DFT results

Crystal & Symmetry & System & Functional & Remark & Top optical phonon [cm-1] & experiment \\
\hline
Mo₃Ni & Pm3̄n & - & SOGGA & without LO-TO splitting & 314 & - \\
HfSnSe2Te2 & Pm & - & rVV10 & without LO-TO splitting & 191 & - \\
h-BN & P63/mmc & - & rev-vdW-DF2 & doubtful: the differences between the cells may be largely numerical noise or rounding; without LO-TO splitting & 1353 & highest zone-centre phonon = 1367 cm⁻¹ (hexagonal, AA' stacking, infrared spectroscopy) \\
GeO₂ & I4₁/amd & - & r2SCAN & without LO-TO splitting & 831 & GeO2 (rutile-type, P42/mnm): highest zone-centre phonon = 873 cm⁻¹ (300 K, micro-Raman spectroscopy) \\
CdSnN2 & I-42d & - & PBEsol & without LO-TO splitting & 650 & - \\
Heusler HfCo₂Ga & - & - & PBEsol & without LO-TO splitting & 218 & - \\
Mg3Hg3Se2S4 & Cm & - & r2SCAN & without LO-TO splitting & 349 & - \\
Zn₅S₄Te & P3m1 & -3% uniaxial strain along [1-100], other dimensions held & r2SCAN & without LO-TO splitting & 351 & - \\
BaMgOS & P6₃mc & - & PBEsol+D3(BJ) & without LO-TO splitting & 651 & - \\
Zr₃Zn & Pmmm & - & WC & without LO-TO splitting & 206 & - \\
CoBa₂I₆ & C2/m & - & rVV10 & without LO-TO splitting & 207 & - \\
La₂AuAg₃ & Pmm2 & at 4 GPa & PBEsol & without LO-TO splitting & 175 & - \\